{"formula": "LiNO₃", "sg": "R3m", "xc": "PBE+D3", "volume [Å³/atom]": 10.8}
{"formula": "CoNi₂Si₆", "sg": "P-3m1", "case": "uniaxial [0001] strain of -2.4%", "xc": "GGA-PBEsol", "volume [Å³/atom]": 12.5}
{"formula": "MoFe2Al", "sg": "I4/mmm", "case": "-3% biaxial strain in the (001) plane", "xc": "EAM (force field)", "volume [Å³/atom]": 13.4}
{"formula": "Mg₅ZnO₆", "sg": "C2/m", "case": "-2% equibiaxial strain in (001)", "xc": "PET-MAD-S 1.6 (machine-learned potential)", "volume [Å³/atom]": 9.1}
{"formula": "cubic AlSb", "measured": "volume = 28.86 Å³/atom (diffraction)", "xc": "LDA", "volume [Å³/atom]": 28.4}
{"formula": "HfWTi₂O₈", "sg": "Pm", "case": "uniaxial [100] strain of -3%", "xc": "SevenNet-0 (machine-learned potential)", "volume [Å³/atom]": 11.5}
{"formula": "BiAsO₄", "sg": "I-4", "measured": "BiAsO4 (P21/c): volume = 13.35 Å³/atom (diffraction)", "xc": "MACE-MPA-0 (machine-learned potential)", "volume [Å³/atom]": 23.4}
{"formula": "Hf₃Bi₂S₃", "sg": "P-62m", "xc": "MACE-MPA-0 (machine-learned potential)", "volume [Å³/atom]": 23.8}
{"formula": "RuCoAl₂", "sg": "P4mm", "xc": "MACE-MPA-0 (machine-learned potential)", "volume [Å³/atom]": 12.7}
{"formula": "PbGe₃", "sg": "R3m", "xc": "GGA-PBEsol", "volume [Å³/atom]": 27.1}
{"formula": "RuGe", "sg": "Pm-3m", "xc": "MS2", "volume [Å³/atom]": 13.5}
{"formula": "VNb₃N₄", "sg": "R-3m", "case": "under an applied pressure of 4 GPa", "xc": "GGA-PBE", "volume [Å³/atom]": 10.2}